Simulation summary

PBEsol run on monoclinic O8 Te3 Zn2 (C2/c, No. 15), biaxially strained by +1% in the (001) plane finished: calculated band gap = 3.29 eV [experiment: unstrained O8 Te3 Zn2 (C2/c): band gap 3.75 eV (single crystal, optical absorption)]
PBEsol run on cubic Ba2 O6 Sn1 Zr1 (Fm-3m, No. 225), strained +3.6% in shear between [001] and [110] (remark: without LO-TO splitting) finished: top zone-centre optical mode = 770 cm^-1
SevenNet-l3i5 (machine-learned potential) run on Sr2MnNiO6 (P4/mmm) finished: elastic modulus C44 = 61.07 GPa
rev-vdW-DF2 run on hexagonal Mo3 Ta1 Te8 (P-6m2, No. 187) finished: density ρ = 8.010 g/cm^3, mean NN distance = 2.750 Å, lattice parameter a = 3.569 Å, c = 27.99 Å, mean bond length between the Ta site and its 6 nearest neighbours = 2.787 Å
PBEsol run on Mo2 S5 Se3 W2, atomically thin sheet, uniaxial strain of +3.6% in the sheet plane, transverse to the shortest primitive vector (remark: doubtful) finished: conduction band minimum below the vacuum level = 3.80 eV
PW91 run on AlN (F-43m), +2% biaxial strain in the (111) plane, other dimensions held finished: calculated lowest direct bandgap = 3.591 eV [experiment: AlN (F-43m): smallest direct gap 5.93 eV (film, spectroscopic ellipsometry)]
SevenNet-l3i5 (machine-learned potential) run on monoclinic PZT 50/50 (Cm, No. 8) finished: lowest zone-center optical phonon frequency (negative if imaginary) = 22.86 cm^-1
PBE+D3(BJ) run on trigonal Hf2 Pt2 S1 Se7 (P3m1, No. 156) finished: volume = 22.2 A^3/atom
LDA run on trigonal ordered InP0.5As0.5 (P3m1, No. 156) finished: lattice parameter a = 4.190 Å, c = 20.54 Å, density ρ = 5.352 g/cm^3, mean NN distance = 2.550 Å
PBE run on monoclinic Ag1 Fe2 Li1 O4 (P2/m, No. 10) finished: volume = 12.2 A^3/atom
PBEsol run on rhombohedral Cd1 Li2 P2 Zn1 (R3m, No. 160) finished: lowest zone-center optical phonon frequency (negative if imaginary) = 77.86 cm^-1
HSE06@PBE run on tungsten dioxide, atomically thin sheet finished: calculated band gap = 2.17 eV
PBEsol run on cubic potassium antimonide, at a pressure of 1 GPa finished: lattice parameter a = 8.205 Å, density ρ = 2.874 g/cm^3, mean NN distance = 3.553 Å, shortest Sb–X distance (X in the first shell) = 3.553 Å, longest Sb bond length in the first coordination shell = 3.553 Å, relative volume change = -5.800 % [experiment: K3Sb (cubic, BiF3 type, Fm-3m) at ambient pressure: a = 8.493 Å, density 2.59 g/cm³ (X-ray density)]
AM05 run on tetragonal B1 Ga1 P2 (P-4m2, No. 115) finished: arithmetic mean of the Voigt and Reuss shear moduli = 84.36 GPa, E_VRH = 203.5 GPa, elastic modulus C11 = 233.6 GPa, elastic modulus C12 = 32.85 GPa, elastic modulus C13 = 70.39 GPa
rSCAN run on orthorhombic Al1 N3 Sc1 Y1 (Imm2, No. 44) (remark: doubtful: it includes the strain energy of another functional's geometry) finished: formation energy per atom = -1.69 eV/atom
PBE run on trigonal Co3 Cu4 Ti1 (P3m1, No. 156) (remark: doubtful: it includes the strain energy of another functional's geometry) finished: formation energy per atom = 0.13 eV/atom